Simulation summary

Crystal, Symmetry, System, Method, Remark, Theoretical E_gap [eV], experiment
triiron carbide, #62, -2.4% biaxial strain in the (001) plane, PW91, -, 0.00, "unstrained Fe3C (Pnma): band gap = 0 eV (a metal, no gap)"
Sr2TiPbO6, P4/mmm, -, GGA-PBEsol, -, 0.17, -
cubic Laves phase GdMg₂, -, -, GGA-PBEsol, -, 0.00, -
lithium indate, #129, "+1.5% biaxial strain in the (001) plane, other dimensions held", HSE06@PBE, -, 2.62, "LiInO2 (I41/amd): optical gap = 4.0 eV (from a Tauc plot, at an unstated temperature, by diffuse reflectance, on a powder)"
Ba₂O₆TiZr, #123, at 6 GPa, GGA-PBE, -, 1.96, "Ba2O6TiZr (alloy, Pm-3m) at ambient pressure: band gap = 3.3 eV (diffuse reflectance)"
Na3AsSe4, P-421c, -, PBE+D3(BJ), -, 0.49, -
O₅SiZn₃, #129, -, PBE0@PBE, -, 4.19, -
RhRu, #12, -, GGA-PBE, -, 0.00, -
Co₂Ir, #139, at 10 GPa, SCAN, -, 0.00, -
S₃Se₃Sn₂Ti, #156, -1.5% biaxial strain in the (0001) plane, HSE, -, 0.73, -
Ga3P2As, P3m1, -, HSE03, -, 1.69, -
Bi₃LiSe₆Tl₂, #12, +0.75% biaxial strain in the (010) plane, HSE06@PBE, -, 0.80, -
Al₃InO₆, #146, -, BLYP, -, 3.44, -
BaPb2C2O6F2, R-3m, -0.75% biaxial strain in the (10-10) plane, HSE06@PBE, -, 5.25, -
AgBiO₁₂V₄, #2, -, WC, -, 1.51, -
C₅GeSi₄, #119, -, PBE0, -, 2.94, -
BrCuHLi, #156, -, optB88-vdW, -, 0.91, -
Br₄Cs₆O, #167, -, PBE0, -, 3.82, -
MgZnO2, Cm, -, HSE06@PBE, -, 3.71, "Mg0.5Zn0.5O (alloy): band gap = 4.5 eV (film, metastable solid solution)"
tungstenite (tungsten(IV) sulfide), #194, -, GFN1-xTB (tight binding), doubtful: it relaxed to a cell whose proportions differ from the given one's by over 8%, 1.85, band gap = 1.3 eV (approximate)
lead bromoiodide, #129, -, LDA, -, 1.18, -
AlGaIn₆N₈, #6, at 12 GPa, HSE06@PBE, -, 1.20, -
CoNiSi₄, #12, -3.6% uniaxial strain along [100], GGA-PBEsol, -, 0.00, -
6H-SiC, P63mc, -0.8% biaxial strain in the (0001) plane, GGA-PBEsol, -, 1.87, "unstrained SiC (6H, P63mc): band gap = 3.03 eV (0 K, indirect)"
holmium, #194, -, GGA-PBE, -, 0.00, "band gap = 0 eV (a metal, no gap)"
H₂KO₃PS, #8, +3% biaxial strain in the (100) plane, rSCAN, -, 5.15, -
α-BaO₈P₂Sn, -, +0.8% uniaxial strain along [001], LDA, -, 3.88, "unstrained BaO8P2Sn (C2/m): optical gap = 3.65 eV (UV absorption edge, UV-Vis absorption)"
AlGeMo, #153, "+2.4% biaxial strain in the (0001) plane, other dimensions held", LDA, -, 0.00, -
CuAlTe2, P3m1, -, B3PW91, -, 0.00, "CuAlTe2 (chalcopyrite, I-42d): band gap = 2.06 eV (300 K)"
GaN₃ScY, #156, -, GW (G₀W₀@LDA), -, 1.78, -
N₇NbTi₆, #166, "-2.25% uniaxial strain along [0001], other dimensions held", r²SCAN, -, 0.00, -
TiZn₂, #194, -, r²SCAN, -, 0.00, -